Simulation summary

BiGaTeO6 (space group P-31c, no. 163) by DFT-r2SCAN → non-SOC r2SCAN band gap 2.78 eV; vs experimental value: BiGaTeO6 (P312): band gap = 3.49 eV (298 K, UV-vis diffuse reflectance)
Cu2CdSiTeSe3 (space group Cm, no. 8) by DFT-r2SCAN → non-SOC r2SCAN band gap 0.69 eV
rubidium calcium vanadium oxide Rb2CaV2O7 (space group P21/c, no. 14) by DFT-r2SCAN → non-SOC r2SCAN band gap 3.91 eV
Al(HPO4)(H2PO4)·4H2O (space group P21, no. 4) by DFT-r2SCAN → non-SOC r2SCAN band gap 6.43 eV
B4CO4 (space group I-4, no. 82) by DFT-r2SCAN → non-SOC r2SCAN band gap 6.12 eV
dicalcium stannate (Ca2SnO4) (space group Imma, no. 74) by DFT-r2SCAN → non-SOC r2SCAN band gap 2.70 eV; vs experimental value: Ca2SnO4 (Pbam): band gap = 5.05 eV
potassium lithium scandium sulfide KLi2Sc3S6 (space group C2/m, no. 12) by DFT-r2SCAN → non-SOC r2SCAN band gap 2.00 eV
Ca3Rh(CN)3 (space group P63/m, no. 176) by DFT-r2SCAN → non-SOC r2SCAN band gap 0.84 eV
lithium strontium tantalum oxide Li2SrTa2O7 (space group I4/mmm, no. 139) by DFT-r2SCAN → non-SOC r2SCAN band gap 2.71 eV; vs experimental value: band gap = 3.9 eV (powder, diffuse reflectance)
C12H24CdN10O10 (space group P-1) by DFT-r2SCAN → non-SOC r2SCAN band gap 3.67 eV
ordered K0.5Li1.5ThSe3 (space group C2/m, no. 12) by DFT-r2SCAN → non-SOC r2SCAN band gap 2.10 eV
Ca3P6O6N8 (space group P-3, no. 147) by DFT-r2SCAN → non-SOC r2SCAN band gap 4.83 eV
GeSiON2 (space group P21, no. 4) by DFT-r2SCAN → non-SOC r2SCAN band gap 4.47 eV
cesium rubidium silver phosphide CsRbAgP (space group Ama2, no. 40) by DFT-r2SCAN → non-SOC r2SCAN band gap 1.35 eV
barium silver telluride Ba3Ag2Te4 (space group C2/m, no. 12) by DFT-r2SCAN → non-SOC r2SCAN band gap 1.69 eV
Li3TlIn2O6 (space group C2/m) by DFT-r2SCAN → non-SOC r2SCAN band gap 2.15 eV